stannite Cu2CdSnS4 (space group No. 121), uniaxial strain ε = -1% along [100] by PBEsol => volume 20.7 Å^3/atom
Al8PAs5Sb2 (space group R3m), +1% biaxial strain in the (11-20) plane by GFN1-xTB (tight binding) => strain-induced change in total energy 1.566 meV/atom, half-trace of the in-plane stress tensor (compression negative) 1.131 GPa
rhombohedral LaGaO3 (space group R-3c), at 3 GPa by HSE06+BSE => BSE refractive index at 589 nm 2.171
Ba6Bi3Se2 (space group I4/mmm) by BEEF-vdW => electronic DOS in a window of about ±0.4 eV centered on the Fermi energy 0.407 states/eV per atom
Ir4Al5 (space group P-1) by PBEsol (remark: doubtful: it relaxed to a cell whose proportions differ from the given one's by over 8%) => formation energy from the elements -0.59 eV/atom
Ce2O2Cl5 (space group Cmmm), -0.75% biaxial strain in the (010) plane by MS0 => volume 26.7 Å^3/atom
Te (space group No. 148), at a pressure of 1.5 GPa by r²SCAN+D3(BJ) => effective mass of electrons 0.10 mₑ; vs measured: Te (P3121) at ambient pressure: electron mass = 0.08 m_e
Zr5Ga2C3 (space group No. 166) by LDA => formation energy from the elements -0.85 eV/atom
Ca2SnO4 (space group Pnma) by LDA (remark: doubtful: it includes the strain energy of another functional's geometry) => formation energy from the elements -2.83 eV/atom
La3Ni4Ga2 (space group C2/m), -0.8% biaxial strain in the (100) plane by r2SCAN => volume 19.4 Å^3/atom; vs measured: unstrained La3Ni4Ga2 (C2/m): volume = 19.89 Å³/atom (diffraction)
Zn3PbHg2S6 (space group No. 1) by MACE-MPA-0 (machine-learned potential) => lowest optical phonon frequency at Γ (imaginary shown as negative) 28.18 cm⁻¹
C4H8N2S4 (space group No. 12) by rVV10 => lowest optical phonon frequency at Γ (imaginary shown as negative) 39.47 cm⁻¹